DFT results

Formula & Symmetry & Case & observed & Theory & Remark & Result \\
\hline
monoclinic Mg₂AlInP₂O₁₀ & P2₁ & neutral V_O (site 7 of 10), 32-atom cell & - & DFT-PBEsol & - & largest displacement of a host atom 0.650 angstrom \\
hcp Cd & P63/mmc & (0001) surface, 15.9 Å film & - & DFT-PBEsol & doubtful: the k-mesh, or the interpolation on it, may be too coarse & electronic DOS in a window of about ±0.2 eV centered on the Fermi energy 0.222 states/eV per atom \\
orthorhombic MgAg₃ & Imm2 & - & MgAg3 (Pm-3m): volume = 17.34 Å³/atom (diffraction) & EAM (force field) & doubtful: it relaxed to a cell whose proportions differ from the given one's by over 8% & cell volume per atom 18.2 Å3/atom \\
trigonal Hf₂N₂S & P-3m1 & vanadium incorporated on the hafnium sublattice, 1 in 12 & - & hybrid DFT (HSE06) & - & total spin magnetic moment of the cell 1 μB; max. atomic spin moment m_s 1.106 μB \\
orthorhombic AgTlSe (010) surface & Pnma & 9.2 Å film & - & DFT-PBEsol & - & electron affinity χ 3.74 eV \\
rhombohedral Cd₂PI (11-20) surface & R3m & 4.3 Å film & - & PBE+D3 & - & ionization potential 5.47 eV \\
rhombohedral PtIr (11-20) surface & R-3m & 9.6 Å film & - & DFT-PBE & - & work function Φ 5.15 eV \\
monoclinic Ga₂LuScO₆ & Cm & - & - & DFT (r2SCAN) & doubtful & directionally averaged hole effective mass (harmonic mean) 1.633 m_0 \\
trigonal ordered Ge₀.₂₅Si₀.₇₅ & P3m1 & neutral V_Si (site 7 of 9), 48-atom cell, Si-rich & - & SevenNet-l3i5 (machine-learned potential) & - & E_f 2.26 eV \\
In2Al2N3P & Cm & (010) surface, 3.5 Å film & - & hybrid DFT (HSE06) & - & ionization potential 6.34 eV \\
Ge₂PBr & - & sheet & - & DFT (r2SCAN) & - & electron affinity χ 4.18 eV \\
rhombohedral ordered Sc₀.₇₅Al₀.₂₅N (11-20) surface & R-3m & 6.2 Å film & - & hybrid DFT (HSE06) & - & calculated direct band gap 2.501 eV \\
tetragonal MoFeCuMg (110) surface & P4mm & 7.5 Å film & - & RPBE & - & electronic DOS in a window of about ±0.2 eV centered on the Fermi energy 0.735 states/eV per atom; spin polarization near the Fermi level -26.14 %; max. atomic spin moment m_s 2.652 μB \\
ZnSiN2 & P3m1 & Ge substituting for N (next to 3 Si and 1 Zn), 1 in 18 & - & r2SCAN+D3(BJ) & doubtful & total spin magnetic moment of the cell 0.340 μB; max. atomic spin moment m_s 0.027 μB \\
trigonal ordered Al₀.₂₅Ga₀.₇₅N & P3m1 & S_N (site 4 of 4), 1 in 16 & - & DFT (r2SCAN) & - & lattice constant a 3.202 angstrom; c 10.47 angstrom; mean distance between the dopant and its 4 nearest neighbours 2.278 angstrom; lattice volume change on a per-atom basis 4.415 % \\
monoclinic SnSi₅ & P2/m & Bi_Sn, 1 in 4 & - & DFT-PBE & - & lattice constant a 5.640 angstrom; lattice parameter b 4.023 angstrom; c 12.01 angstrom; mean distance between the dopant and its 4 nearest neighbours 2.737 angstrom; lattice volume change on a per-atom basis 0.478 % \\
trigonal ordered In₀.₅Ga₀.₅As & P3m1 & neutral Asᵢ, 36-atom cell & - & DFT-PBEsol & doubtful & total spin magnetic moment of the cell 0.250 μB; max. atomic spin moment m_s 0.030 μB \\
tetragonal germanium dioxide & I4₁/amd & - & GeO2 (phase not stated): static permittivity = 7.44 (in the basal plane, 298 K, infrared) & DFT-PBEsol & - & low-frequency dielectric constant 11.5 \\
Os & P63/mmc & (10-10) surface, 7.1 Å film & work function = 5.34 eV (single crystal, (10-10) face) & rev-vdW-DF2 & - & work function Φ 4.95 eV \\
rhombohedral BiSbSe₃ & R3m & sheet, 2 layers & - & SevenNet-l3i5+D3(BJ) (machine-learned potential) & - & cleaving energy 0.41 J/m^2 \\
monoclinic TiSnSe₄ & P2/m & sheet, 4 layers & - & PBE+D3(BJ) & - & cleaving energy 0.46 J/m^2 \\
tetragonal Th₄O₄Se₃S & I4mm & - & - & r2SCAN+D3(BJ) & - & electron effective mass m* 0.50 m_0 \\
monoclinic ordered W₀.₄Mo₀.₆ & C2/m & - & - & DFT-PBEsol & - & smallest interatomic separation 2.717 angstrom \\
rhombohedral Ag₂Cu₂Al & R3m & - & - & MACE-MPA-0 (machine-learned potential) & - & lowest ω_opt(Γ) (< 0 if imaginary) 48.20 cm-1 \\
Sb₂SeTe₂ & - & neutral V_Sb (next to 3 Se and 3 Te) in a sheet, 35-atom cell, from the pure elements & - & DFT-PBEsol & - & E_f 1.70 eV \\
cubic H₄NBr (110) surface & P-43m & 8.4 Å film & - & PBE0@PBE & - & electron affinity χ 1.18 eV \\
Ti2SiGe & Cmmm & (010) surface, 4.3 Å film & - & DFT-PBEsol & - & electronic DOS in a window of about ±0.2 eV centered on the Fermi energy 0.522 states/eV per atom \\
W2MoSi6 & C222 & Nb substituting for Mo, 1 in 4 & - & SevenNet-0 (machine-learned potential) & - & substitution energy E_sub -0.21 eV \\
rhombohedral CoNiGeSi₃ (11-20) surface & R3m & 7.7 Å film & - & DFT (LDA) & - & electronic DOS in a window of about ±0.2 eV centered on the Fermi energy 0.445 states/eV per atom \\
MgZn3O4 & R3m & neutral Zn interstitial, 32-atom cell, from the pure elements & - & PET-OMat-S (machine-learned potential) & - & E_f 3.96 eV \\
trigonal CoCu & P-3m1 & - & - & DFT-PBEsol & - & lattice constant a 2.478 angstrom; c 8.174 angstrom; density ρ 9.359 g/cm³; nearest-neighbor distance averaged over all atoms 2.430 angstrom; smallest interatomic separation 2.382 angstrom \\
orthorhombic CoNi₂Si₆ (100) surface & Immm & 5.7 Å film & - & r2SCAN+rVV10 & - & surface energy γ 1.94 J/m^2 \\